First-principles data

When La<sub>3</sub>FeSb (Pm-3m) is calculated with r2SCAN+rVV10, the volume per atom is 28 Å3/atom. When Zn2V2O7 (C2/c) is measured, the bulk modulus is 58 GPa (powder, synchrotron XRD under pressure). We ran r2SCAN on Zn<sub>2</sub>V<sub>2</sub>O<sub>7</sub> (P-1) and found that its shear modulus μ is 36.6 GPa, its Young modulus is 98.7 GPa, its Poisson's ratio ν is 0.35, its crystal density is 4.22 g cm⁻³, its bulk modulus (K) is 102 GPa and its universal anisotropy is 0.36.